First-principles data

formula; symmetry; system; theory; remark; result; expt.
Bi2Sb2Se3Te3; Cm, #8; two-dimensional (2D) nanosheet, 3-layer; vdW-DF-C09; doubtful; CBM depth below vacuum 5.29 eV; -
Co3Ge2(11-20) surface; P-6m2, #187; 3.9 Å thin film; GGA-PBEsol; -; surface energy σ 1.62 J m-2; -
BaSnF4; P4/nmm; -; PBE+D3; -; V/N 17.9 Å3/atom; -
GaAl3O6; R3; neutral O vacancy (site 2 of 2), 40-atom cell, from the pure elements; SevenNet-0 (machine-learned potential); -; E_form 7.13 eV; -
AlIn2AsSb2; P3m1, #156; -; r2SCAN meta-GGA; -; D(E) averaged from about 0.2 eV below to about 0.2 eV above EF 0.022 states/eV per atom; -
chalcopyrite-type SnZnSb2(110) surface; -; 8.9 Å thin film; r2SCAN meta-GGA; doubtful: it includes the strain energy of another functional's geometry; surface energy σ 0.54 J m-2; -
AlInMgO4; R3m, #160; Vac_O^× (next to 3 Al), relative to the pure elements, supercell of 28 atoms; DFT-LDA; doubtful: it includes the strain energy of another functional's geometry; E_form 6.67 eV; -
2H-WSe2; -; Vac_W^×, 24-atom simulation cell; rev-vdW-DF2; -; calculated occupied-unoccupied gap 0.000 eV; -
ordered Zr0.5Ti0.5O2(100) surface; I-4m2, #119; 9.7 Å thin film; HSE06 hybrid DFT; -; calculated minimum direct band gap 4.230 eV; bulk Zr0.5Ti0.5O2 (alloy, Pbcn): band gap = 3.65 eV (diffuse reflectance at room temperature)
InSb3Se3Te3; Pm, #6; two-dimensional (2D) nanosheet, 2-layer; PBE+D3(BJ); doubtful; ionisation energy 5.14 eV; -
Pb2SnO4; P42/mbc; -; HSE06 hybrid DFT; -; "calculated largest energy gap near the Fermi level 3.118 eV; calculated occupied-unoccupied gap 3.118 eV"; -
Mo3RuSi8; Cmmm, #65; -; GGA-PBE; -; D(E) averaged from about 0.4 eV below to about 0.4 eV above EF 0.334 states/eV per atom; -
α-Zr(10-10) surface; P63/mmc, #194; 11.0 Å thin film; GGA-PBE; doubtful: it includes the strain energy of another functional's geometry; surface energy σ 1.66 J m-2; Zr (α (hcp), P63/mmc): mean surface energy = 1.9 J/m²
GeSi2N4; Imma, #74; -; PBE+D3(BJ); -; "calculated largest energy gap near the Fermi level 1.882 eV; calculated occupied-unoccupied gap 1.882 eV"; -
MnCdTe2; P-3m1, #164; -; PET-OMat-S (machine-learned potential); without LO-TO splitting; highest optical phonon frequency at Γ 143 cm⁻¹; -
2H-MoS2; P63/mmc, #194; Mo_i^×, 24-atom simulation cell; DFT-LDA; -; "total spin magnetic moment of the cell 0.001 Bohr magnetons; maximum local spin moment 0.001 Bohr magnetons"; -